DFT results

## YHfPt<sub>4</sub>Ga<sub>2</sub> (space group P-6m2, No. 187)
BEEF-vdW results
D(E) averaged from about 0.2 eV below to about 0.2 eV above E<sub>F</sub>: 0.510 states/eV per atom

## MnPd2In (space group Fm-3m)
DFT-r2SCAN results
formation enthalpy: -0.57 eV/atom

## YAgS<sub>2</sub> (space group C2/m, No. 12)
revTPSS results
remark: doubtful: it includes the strain energy of another functional's geometry
formation enthalpy: -1.34 eV/atom

## LaAlWO<sub>6</sub> (space group P312, No. 149)
PET-MAD-S 1.6 (machine-learned potential) results
volume: 12.8 Å³/atom

## CaCuAl (space group P4/nmm, No. 129)
AM05 results
D(E) averaged from about 0.2 eV below to about 0.2 eV above E<sub>F</sub>: 0.505 states/eV per atom

## TlInS (space group Cmcm, No. 63)
DFT-r2SCAN results
remark: without LO-TO splitting
highest optical phonon frequency at Γ: 222 cm-1

## Cs<sub>2</sub>SrMg<sub>2</sub>S<sub>4</sub> (space group C2/m, No. 12), under biaxial strain of -1.6% in the (001) plane
MACE-MPA-0+D3(BJ) (machine-learned potential) results
volume: 28.5 Å³/atom

## In<sub>3</sub>AlNSb<sub>3</sub> (space group Amm2, No. 38), +4.5% [010]/[001] shear strain
PET-OMAD-S (machine-learned potential) results
energy difference ΔE with respect to the unstrained lattice: 3.834 meV per atom
shear component of the stress tensor: 1.060 GPa

## YScIn2N4 (space group R-3m)
DFT-PBEsol results
directional harmonic mean hole mass ⟨1/m<sub>h</sub>*⟩⁻¹: 0.608 m₀
Hill-averaged shear modulus G<sub>H</sub>: 96.67 GPa
E<sub>Hill</sub>: 246.7 GPa
elastic stiffness constant C<sub>11</sub>: 352.1 GPa
elastic stiffness constant C<sub>12</sub>: 113.9 GPa

## Ti2W (space group I4/mmm)
DFT-PBEsol results
bulk modulus K: 152 GPa

## tetrarooseveltite (bismuth arsenate), (110)-plane biaxial strain: -1.5%, cell clamped out of plane
DFT-r2SCAN results
mean distance to the closest neighbouring atom: 1.809 Å
shortest As nearest-neighbour distance: 1.694 Å
longest As bond length in the first coordination shell: 1.694 Å

## hexagonal Al<sub>4</sub>SiC<sub>4</sub>, uniaxially strained by +3% along [1-100]
PBE0 results
calculated bandgap energy: 2.42 eV
expt.: unstrained Al4SiC4 (hexagonal, P63mc): band gap = 2.4 eV (single crystal, UV-Vis-NIR transmittance)